We ran r2SCAN on In5 N2 Sb3 in Imm2 (same cell size and shape as In<sub>5</sub>N<sub>2</sub>As<sub>3</sub>) and found that its mean distance to the nearest neighbour is 2.355 Å and its mean distance from the Sb site to its 4 nearest neighbours is 2.707 Å.
We ran HSEsol on InAlO3 in R3c and found that its calculated smallest direct gap is 4.032 eV.
When Be3 S1 Te3 Zn1 in Ima2 is calculated with PBEsol+D3(BJ) (remark: doubtful: it includes the strain energy of another functional's geometry), the energy relative to the R3m order is 5.130 meV/atom.
We ran mBEEF on 2H β-CuCNS (-3% uniaxial deformation along [11-20]) (remark: doubtful) and found that its electron effective mass is 0.87 m_e.
When Al4 As1 P1 Sb2 in I-42m is calculated with r2SCAN, the formation energy is -0.42 eV/atom.
We ran mBEEF on Mn1 O6 Ru1 Sr2 in P4/mbm and found that its density of states within about 0.4 eV of the Fermi level is 0.213 states/eV per atom, its spin polarisation near the Fermi level is -27.86 % and its largest spin moment on one atom is 3.127 μB.
When Pt3 Sn1 in Fm-3m is calculated with OFR2, the density of states within about 0.2 eV of the Fermi level is 0.451 states/eV per atom and the mean Fermi velocity is 7.885 10⁵ m/s.
When Mg3La3RuPd2 in P-62m is calculated with N12, the volume is 23.1 Å³/atom.
We ran r2SCAN on Au1 Ca1 Mg1 Si2 in I-4m2 (same cell size and shape as SrMgAuSi<sub>2</sub>) and found that its elastic constant C33 is 144.4 GPa, its elastic constant C44 is 47.46 GPa, its Poisson's ratio (Hill average) is 0.228, its longitudinal speed of sound in a polycrystal is 4.756 km/s, its transverse speed of sound in a polycrystal is 2.824 km/s and its elastic Debye temperature is 340.5 K.
When Ag1 S1 Se1 Y1 in P2<sub>1</sub> (at a pressure of 8 GPa) is calculated with optB88-vdW, the calculated smallest direct gap is 0.980 eV.
We ran HSE03 on Cd1 Ga1 In1 O4 in R3m (same cell size and shape as InGaZnO<sub>4</sub>) and found that its calculated band gap is 2.44 eV.
When rubidium fluosilicate in Fm-3m is calculated with r2SCAN, the electron effective mass is 0.53 m_e.
When Bi1 Cd1 S1 Se1 in R3m is calculated with TPSS, the density of states within about 0.2 eV of the Fermi level is 0.562 states/eV per atom.
We ran HSE06 on hexagonal InGaO<sub>3</sub> ([11-20]–[0001] shear strain: +3.38%) (remark: doubtful: the result may have an error that comes from the set-up or the analysis) and found that its calculated band gap is 3.24 eV. In experiments on unstrained InGaO3 (β-Ga2O3 type, C2/m), the band gap is 3.3 eV (approximate).
When Co1 Ni2 Ru1 in Imm2 (+0.75% uniaxial deformation along [001]) is calculated with PBEsol, the longest distance from Co to its first shell of neighbours is 2.558 Å and the mean transverse strain is -0.199 %.
We ran PET-OMAD-S (machine-learned potential) on magnesium ditelluride in R-3m and found that its volume is 32.1 Å³/atom. When MgTe2 (Pa-3) is measured, the volume is 28.89 Å³/atom (diffraction).